Calculated properties

1. MoWSe2Te2 (P-6m2): GGA-PBE (remark: doubtful: it includes the strain energy of another functional's geometry) E_f -0.29 eV atom⁻¹
2. vacancy-ordered double perovskite Cs2SnCl6, -1.5% biaxial strain in the (001) plane: GGA-PBEsol V/N 30.3 A^3/atom [experiment: unstrained Cs2SnCl6 (Fm-3m): volume = 30.77 Å³/atom (diffraction)]
3. Sn2GeTe3 (P-3m1), -1% biaxial strain in the (11-20) plane: GGA-PBEsol lattice strain Δd/d0 of the (11-20) planes 0.789 %
4. Zn3Ge3P4F4 (Imm2, #44): GGA-PBE V/N 19.2 A^3/atom
5. TiZr2S6, 2D sheet, +2.4% uniaxial strain in its plane, at right angles to a shortest lattice vector: LDA (VWN) theoretical Eg (direct) 0.540 eV
6. RbCdSb (P4/nmm, #129), -1.2% biaxial strain in the (001) plane: r²SCAN (remark: without LO-TO splitting) highest Γ-point phonon frequency 142 cm⁻¹
7. TiSi (Cmmm, #65): r²SCAN V/N 14.4 A^3/atom
8. Ta2NbPO10 (Amm2, #38): GGA-PBE crystallographic density Dx 4.915 g/cm³, ⟨dNN⟩ 1.764 Å, cell parameter a 6.870 Å, unit-cell edge length b 6.979 Å, c-axis lattice parameter 9.100 Å, average distance from the P site to its 3 nearest neighbors 1.554 Å
9. C15 YAl2: GGA-PBE incompressibility 80 GPa [experiment: bulk modulus = 80 GPa]
10. ordered W0.5Mo0.5N (P3m1, #156), +3% biaxial strain in the (0001) plane: r²SCAN lattice strain Δd/d0 of the (0001) planes -1.782 %
11. Bi2As4SeTe8 (Cm, #8): PBE+D3(BJ) V/N 28.7 A^3/atom
12. cubic perovskite KGeI3: GGA-PBEsol ν_VRH 0.272, isotropic aggregate VP 2.966 km s⁻¹, polycrystalline shear wave velocity 1.661 km s⁻¹, Debye characteristic temperature from elastic data 161.3 K
13. Ca2CoO2Cl2 (I4/mmm, #139): GGA-PBEsol (remark: doubtful) electronic DOS in a window of about ±0.2 eV centered on the Fermi energy 0.460 states/eV per atom
14. W2PtSi3 (Cm, #8): PET-OMAD-S (machine-learned potential) E_f -0.23 eV atom⁻¹
15. AgTlTe (Pnma): HSE06@PBE theoretical energy gap 1.13 eV
16. Zr2Ta3C5 (R-3m), -3.6% biaxial strain in the (0001) plane: MACE-MPA-0 (machine-learned potential) elastic strain energy 63.96 meV per atom, direction-averaged in-plane stress σip (positive for tension) -24.87 GPa